Ca2LaRuO6 in Pc
functional: HSE06
calculated band gap: 2.9 eV

SrLaON in R3m
functional: r2SCAN
calculated band gap: 2.0 eV

aluminium niobate in P2/c
functional: HSE06
calculated band gap: 4.8 eV

NdNpO4 in R-3m
functional: HSE06
remark: 4f levels left out
calculated band gap: 2.3 eV

K2US3 in C2/m
functional: r²SCAN+rVV10
calculated band gap: 0.0 eV

KLiBeF4 in P63
functional: HSE06
calculated band gap: 9.2 eV

Sr4BiPO in I4mm
functional: HSE06
calculated band gap: 1.7 eV

C11H16N2O4S in P21
functional: HSE06
calculated band gap: 3.7 eV

ordered La2Br2.5Cl0.5 in C2/m
functional: HSE06
calculated band gap: 0.0 eV

GaNb(PO4)2(SO4) in Cc
functional: HSE06
calculated band gap: 4.4 eV

YBiO3 in R-3
functional: HSE06
calculated band gap: 3.9 eV
experimental value: YBiO3 (defective fluorite-type cubic, Fm-3m): smallest direct gap = 3.6 eV (film, spectroscopic ellipsometry and optical transmission)

Ca2TiPt4Ge3 in P-4m2
functional: r2SCAN
calculated band gap: 0.0 eV